First-principles data

When Na (space group Im-3m) is calculated with HSE06+D3, the elastic stiffness constant C44 is 7.6 GPa and the elastic stiffness constant C66 is 7.6 GPa. When Na (Im-3m) is measured, the C44 is 4.3 GPa (bcc, single crystal). When B1 magnesia is calculated with r2SCAN, the elastic stiffness constant C44 is 159 GPa and the elastic stiffness constant C66 is 159 GPa. Experiment gives MgO (Fm-3m) a C44 of 155.7 GPa (rocksalt, quoted experiment). We ran r2SCAN on forsterite (Mg2SiO4) (space group Pnma) and found that its elastic stiffness constant C44 is 85.4 GPa and its elastic stiffness constant C66 is 71.0 GPa. When terbium iron garnet (Tb3Fe5O12) is calculated with r2SCAN, the elastic stiffness constant C44 is 75.4 GPa and the elastic stiffness constant C66 is 75.4 GPa. We ran r2SCAN on dimorphite (As4S3) (space group Pnma) and found that its elastic stiffness constant C44 is 4.7 GPa. We ran r2SCAN on GdB6 (gadolinium hexaboride) (space group No. 221) and found that its elastic stiffness constant C44 is 54.5 GPa and its elastic stiffness constant C66 is 54.5 GPa. As measured, it has a C44 of 42 GPa (single crystal, 200 K, ultrasonic). We ran r2SCAN on B20 cobalt monosilicide (space group No. 198) and found that its elastic stiffness constant C44 is 136 GPa and its elastic stiffness constant C66 is 136 GPa. In the lab, it shows a C44 of 115.9 GPa (single crystal, 300 K). We ran r2SCAN on paraelectric SbSI (space group Pnma) and found that its elastic stiffness constant C44 is 13.4 GPa and its elastic stiffness constant C66 is 3.8 GPa. When BaFeSi4O10 (space group P4/ncc) is calculated with r2SCAN, the elastic stiffness constant C44 is 19.0 GPa and the elastic stiffness constant C66 is 46.1 GPa. We ran r2SCAN on Co3Al2Si3O12 (space group No. 230) and found that its elastic stiffness constant C44 is 92.1 GPa and its elastic stiffness constant C66 is 92.1 GPa. When ZrSiS (zirconium silicon sulfide) (space group No. 129) is calculated with r2SCAN, the elastic stiffness constant C44 is 90.8 GPa and the elastic stiffness constant C66 is 129 GPa. We ran r2SCAN on cobalt triphosphide skutterudite and found that its elastic stiffness constant C44 is 126 GPa and its elastic stiffness constant C66 is 126 GPa.